Simulation summary

[HSE06@PBE] rhombohedral InNaS2(11-20) slab [R-3m], 3.8 Å film: calculated Eg (direct) = 3.541 eV
[HSE06@PBE] periclase (MgO), (001)-oriented surface, 8.4 Å film: calculated Eg (direct) = 5.155 eV [experimental value: bulk MgO (Fm-3m): band gap = 7.67 eV (ground-state structure, not zinc-blende)]
[HSE06@PBE] rhombohedral AlBNAs(11-20) slab [R3m], 9.8 Å film: calculated Eg (direct) = 1.643 eV
[DFT (PBEsol)] tetragonal ordered Sc0.6In0.2Al0.2N(110) slab [I4mm], 8.9 Å film: calculated Eg (direct) = 0.862 eV
[DFT (LDA)] orthorhombic ordered Ge0.5Si0.5O2(100) slab [Cmmm], 6.1 Å film: calculated Eg (direct) = 3.006 eV
[LAK] monoclinic SnZnO3(100) slab [C2/m], 18.9 Å film: calculated Eg (direct) = 1.248 eV [experimental value: bulk SnZnO3 (R-3): band gap = 3.7 eV (powder, optical absorption)]
[HSE06@PBE] chloromagnesite (MgCl2), 2D sheet, 1 layer: calculated Eg (direct) = 7.432 eV [experimental value: bulk MgCl2 (R-3m): band gap = 9.2 eV]
[HSE06@PBE] rhombohedral ordered Hg0.5Zn0.5S0.5Se0.5(11-20) slab [R3m], 6.1 Å film: calculated Eg (direct) = 2.225 eV
[RPBE] orthorhombic BiSeI [Pnma]: calculated Eg (direct) = 1.500 eV [experimental value: BiSeI (Pnma): smallest direct gap = 1.39 eV (film, room-temperature photoluminescence peak)]
[HSEsol] trigonal AlIn2As3(11-20) slab [P3m1], 4.3 Å film: calculated Eg (direct) = 2.424 eV
[DFT (LDA)] orthorhombic ordered Ga0.2Al0.8P(100) slab [Imm2], 7.7 Å film: calculated Eg (direct) = 1.331 eV
[DFT (LDA)] trigonal ordered Cd0.5Hg0.5S0.5Te0.5(11-20) slab [P3m1], 4.3 Å film: calculated Eg (direct) = 1.805 eV
[HSE06@PBE] Bi2Te2S [R3m], sheet, 1 layer: calculated Eg (direct) = 1.848 eV [experimental value: bulk Bi2Te2S (R-3m): band gap = 0.22 eV (polycrystal, from the Seebeck coefficient against temperature)]
[HSE06@PBE] corundum-type In2O3 [R-3c], (0001) surface, 4.9 Å film: calculated Eg (direct) = 2.604 eV [experimental value: bulk In2O3 (cubic bixbyite, Ia-3): band gap = 2.9 eV]
[HSE06@PBE] InGaSeTe [P3m1], sheet, 1 layer: calculated Eg (direct) = 1.026 eV
[revPBE+D3(BJ)] InGaSe2 [R3m], sheet, 3 layers: calculated Eg (direct) = 0.913 eV
[LAK] orthorhombic AlSc2N3(001) slab [Cmcm], 6.5 Å film: calculated Eg (direct) = 1.413 eV
[HSE06@PBE] monoclinic Zn2Te3O8 [C2/c]: calculated Eg (direct) = 4.828 eV
[DFT (PBE)] B2NP [R3m], (11-20) surface, 8.7 Å film: calculated Eg (direct) = 0.996 eV
[DFT (PBE)] trigonal AlWN2(11-20) slab [P3m1], 5.9 Å film: calculated Eg (direct) = 0.419 eV
[DFT (PBEsol)] monoclinic ordered Sn0.5Ge0.5O2(010) slab [P21/c], 4.6 Å film: calculated Eg (direct) = 2.062 eV
[HSE06@PBE] CdZnBr4 [C2/m], sheet, 2 layers: calculated Eg (direct) = 4.235 eV
[DFT (PBE)] NaCl-type BaS(110) slab, 13.7 Å film: calculated Eg (direct) = 2.034 eV [experimental value: bulk BaS (NaCl structure, Fm-3m): smallest direct gap = 3.94 eV (2 K, at X)]
[DFT (PBEsol)] orthorhombic SnTiS4(110) slab [Imma], 10.2 Å film: calculated Eg (direct) = 0.816 eV
[HSE06@PBE] Ga2SeS [R3m], sheet, 1 layer: calculated Eg (direct) = 3.048 eV
[DFT (LDA)] InAl2BSb4 [R3m], (11-20) surface, 4.2 Å film: calculated Eg (direct) = 1.273 eV
[DFT (LDA)] triclinic GaAgBeS3(100) slab [P-1], 14.6 Å film: calculated Eg (direct) = 0.923 eV
[DFT (PBE)] theta-Al2O3(110) slab, 8.6 Å film: calculated Eg (direct) = 3.249 eV [experimental value: bulk Al2O3 (R-3c): band gap = 8.8 eV]
[DFT (PBEsol)] SiGe3H, 2D sheet: calculated Eg (direct) = 0.307 eV
[DFT (PBE)] wurtzite BeO [P63mc], (11-20) surface, 8.1 Å film: calculated Eg (direct) = 6.724 eV [experimental value: bulk BeO (P63mc): band gap = 10.5 eV]
[PBE0@PBE] scheelite-type MoSrO4(001) slab [I41/a], 9.1 Å film: calculated Eg (direct) = 6.241 eV
[DFT (PBE)] orthorhombic AlBa2Sb(010) slab [Amm2], 5.2 Å film (remark: doubtful: the gap is so narrow that the bands may be crossed or inverted): calculated Eg (direct) = 0.161 eV